First-principles data

## D03 Fe3Ge, (110) in-plane biaxial strain of +3%
MACE-MPA-0 (machine-learned potential) results
average volume per atom: 12.4 Å³ per atom
measured: unstrained Fe3Ge (P63/mmc): volume = 12.21 Å³/atom (diffraction)

## Sc3Ge [Pm-3m, cubic]
HSE results
calculated band gap: 0.00 eV

## BaGaAs [P3m1, trigonal], fixed BaGaSb cell
HSE12s results
calculated minimum direct energy gap: 1.073 eV

## Ge4SSeTe2 [R3m, rhombohedral]
PET-OMat-S (machine-learned potential) results
wavenumber of the lowest-lying optical phonon at the Brillouin zone centre (negative if imaginary): 41.24 cm-1

## Ag4Al4S5O3 [P1, triclinic]
r²SCAN results
ΔH_f: -1.35 eV/atom

## Au3Zn [P63/mmc, hexagonal]
MACE-MPA-0 (machine-learned potential) results
B_0: 124 GPa

## Al3GaN3P [Cm, monoclinic]
r²SCAN results
average volume per atom: 12.8 Å³ per atom

## L12 PtPd3 [Pm-3m]
EAM (force field) results
wavenumber of the lowest-lying optical phonon at the Brillouin zone centre (negative if imaginary): 121.3 cm-1

## Ca2Zr2PbGeO10 [P1]
GGA-PBEsol results
static relative permittivity: 18.0

## Ba2V3O9 [P21, monoclinic], (001) in-plane biaxial strain of +0.5%
HSE12 results
max. atomic spin moment m_s: 0.788 Bohr magnetons
total energy per atom referenced to zero strain: 0.265 meV/atom
mean biaxial stress (tension positive): 0.568 GPa

## MoCo5 [P-62m]
EAM (force field) results
polycrystalline shear modulus in the Voigt-Reuss-Hill approximation: 34.77 GPa
Hill Young's modulus E_H: 97.67 GPa
C11: 211.1 GPa
C12: 182.3 GPa
C13: 108.7 GPa
C33: 311.5 GPa

## La2Cu2GeSn [P-6m2, hexagonal]
r²SCAN results
average volume per atom: 23.6 Å³ per atom